{"compound": "TaHfSi3Ge", "space_group": "Cm, monoclinic", "method": "revTPSS", "density of states within about 0.4 eV of the Fermi energy [states/eV per atom]": 0.401}
{"compound": "Na2Co2SO6", "space_group": "P-1", "method": "PBE+U", "largest local magnetic moment (spin contribution) [μ_B]": 2.670}
{"compound": "Fe2As", "space_group": "P4/nmm, tetragonal", "system": "opposite spins on successive (100) layers", "method": "PBEsol", "total magnetic moment per atom [μB/atom]": 0.00}
{"compound": "CdZn5S6", "space_group": "P3m1", "system": "at 0.5 GPa", "method": "r²SCAN", "ΔV/V [%]": -0.648}
{"compound": "PbSi7C8", "space_group": "P3m1, trigonal", "method": "PET-OMat-S (machine-learned potential)", "elastic tensor component C44 [GPa]": 113.7, "isotropic Poisson ratio (VRH)": 0.187, "polycrystalline longitudinal elastic wave velocity v_l [km/s]": 9.062, "shear sound speed (polycrystalline) [km/s]": 5.625, "Θ_D (elastic) [K]": 821.0}
{"compound": "Mn2SbPSe6", "space_group": "R3, rhombohedral", "system": "ε_biax = -2.4% in the (0001) plane", "method": "rVV10", "density of states within about 0.2 eV of the Fermi energy [states/eV per atom]": 0.395, "spin polarization near the Fermi level [%]": 62.20, "largest local magnetic moment (spin contribution) [μ_B]": 3.643, "strain energy E_s [meV per atom]": 6.017, "average in-plane stress (σ_xx + σ_yy)/2 (tensile > 0) [GPa]": -1.328}
{"compound": "Sb2CO", "space_group": "P-6m2", "system": "at 15 GPa", "method": "PET-MAD-S 1.6 (machine-learned potential)", "V/N [A^3/atom]": 14.0}
{"compound": "HgS", "space_group": "P6_3mc, hexagonal", "system": "biaxially strained by +2.25% in the (0001) plane, cell otherwise fixed", "lab value": "unstrained HgS (P3121): highest zone-centre phonon 342 cm⁻¹ (Raman and infrared spectroscopy)", "method": "PBEsol", "remark": "without LO-TO splitting", "highest Γ-point phonon frequency [1/cm]": 266}
{"compound": "AlIn3Zn2O8", "space_group": "R-3m, rhombohedral", "method": "PBEsol", "electron effective mass [m0]": 0.22}
{"compound": "MgZnAl4O8", "space_group": "F-43m", "system": "+3.6% biaxial strain in the (001) plane", "method": "rigid-ion Morse (force field)", "strain energy E_s [meV per atom]": 14.56, "average in-plane stress (σ_xx + σ_yy)/2 (tensile > 0) [GPa]": 6.636}
{"compound": "cubic AlSb", "lab value": "volume 28.86 Å³/atom (diffraction)", "method": "rev-vdW-DF2", "V/N [A^3/atom]": 30.2}
{"compound": "Sn3Ag2Au", "space_group": "Fmm2, orthorhombic", "method": "PBEsol", "V/N [A^3/atom]": 21.2}
{"compound": "GaBP2", "space_group": "P-4m2, tetragonal", "method": "PBEsol+D3(BJ)", "frequency of the lowest Γ-point optical mode (negative values denote imaginary frequencies) [1/cm]": 159.8}
{"compound": "VWS2Se2", "space_group": "P3m1, trigonal", "method": "PBE+D3(BJ)", "total magnetic moment per atom [μB/atom]": 0.13}
{"compound": "MnFeF5", "space_group": "C2/c", "method": "r²SCAN", "largest local magnetic moment (spin contribution) [μ_B]": 4.560}
{"compound": "Pb7SeTe6", "space_group": "C2/m", "system": "+1.6% biaxial strain in the (001) plane", "method": "PBEsol", "lattice constant a [Å]": 20.02, "unit cell dimension b [Å]": 4.595, "unit cell dimension c [Å]": 10.91, "density ρ [g cm⁻³]": 8.186, "average nearest-neighbor distance [Å]": 3.182, "shortest Pb nearest-neighbour distance [Å]": 3.109}
{"compound": "rock-salt LuS", "space_group": "Fm-3m", "system": "-3% biaxial strain in the (110) plane", "method": "rSCAN", "remark": "doubtful: the k-mesh, or the interpolation on it, may be too coarse", "density of states within about 0.2 eV of the Fermi energy [states/eV per atom]": 0.372, "Fermi-surface average of v_F [10⁵ m/s]": 9.980}
{"compound": "GeSiO4", "space_group": "P63", "system": "-2% biaxial strain in the (0001) plane", "method": "CHGNet 0.3.0+D3(BJ) (machine-learned potential)", "V/N [A^3/atom]": 15.9}
{"compound": "thortveitite-type Sc2Si2O7", "system": "biaxially strained by +2% in the (001) plane, cell otherwise fixed", "method": "rigid-ion Morse (force field)", "strain energy E_s [meV per atom]": 10.25, "average in-plane stress (σ_xx + σ_yy)/2 (tensile > 0) [GPa]": 6.668}
{"compound": "Nb2PbBaO6", "space_group": "P4/mmm, tetragonal", "method": "r²SCAN", "remark": "doubtful: it includes the strain energy of another functional's geometry", "formation energy per atom [eV/atom]": -2.57}
{"compound": "FeB-type YNi", "space_group": "Pnma", "method": "WC", "density of states within about 0.2 eV of the Fermi energy [states/eV per atom]": 0.747}
{"compound": "hcp Zn", "system": "+2% [0001] uniaxial strain", "method": "PBEsol", "remark": "doubtful", "Fermi-surface average of v_F [10⁵ m/s]": 14.90, "strain energy E_s [meV per atom]": 1.631}
{"compound": "Fe17Y2C3", "space_group": "R-3m, rhombohedral", "method": "PBEsol", "lattice constant a [Å]": 8.469, "unit cell dimension c [Å]": 12.27, "density ρ [g cm⁻³]": 7.602, "average nearest-neighbor distance [Å]": 2.029}
{"compound": "W2C", "space_group": "P-31m, trigonal", "system": "ε_biax = -2.25% in the (0001) plane", "method": "PBEsol", "density of states within about 0.2 eV of the Fermi energy [states/eV per atom]": 0.599, "strain energy E_s [meV per atom]": 19.73, "average in-plane stress (σ_xx + σ_yy)/2 (tensile > 0) [GPa]": -10.82}
{"compound": "Al2SeS", "space_group": "P63mc", "method": "PET-MAD-S 1.6+D3(BJ) (machine-learned potential)", "formation energy per atom [eV/atom]": -0.93}
{"compound": "beta-TaNO", "system": "-3.6% [001] uniaxial strain", "method": "PBE", "strain energy E_s [meV per atom]": 17.84, "uniaxial stress (tension positive) [GPa]": -14.12}
{"compound": "WSiC2", "space_group": "P63mc", "system": "on the lattice of TiSiC2", "method": "PBE", "frequency of the lowest Γ-point optical mode (negative values denote imaginary frequencies) [1/cm]": 57.81}
{"compound": "TiIrO4", "space_group": "P21/c", "system": "-1% uniaxial strain along [001]", "method": "PBE", "V/N [A^3/atom]": 10.8}
{"compound": "ordered InSe0.75S0.25", "space_group": "P-3m1, trigonal", "system": "P-3m1 ordering, 0% unlike pairs", "method": "r2SCAN+D3(BJ)", "V/N [A^3/atom]": 28.8}
{"compound": "PdTiZr2Si4", "space_group": "Pm, monoclinic", "method": "PET-MAD-S 1.6 (machine-learned potential)", "frequency of the lowest Γ-point optical mode (negative values denote imaginary frequencies) [1/cm]": 78.32}
{"compound": "β-Si3N4", "system": "ε_biax = -1% in the (10-10) plane", "method": "PW91", "directionally averaged hole effective mass (harmonic mean) [m0]": 1.008}
{"compound": "Ge3C", "space_group": "Cm, monoclinic", "method": "SCAN", "density of states within about 0.4 eV of the Fermi energy [states/eV per atom]": 0.139}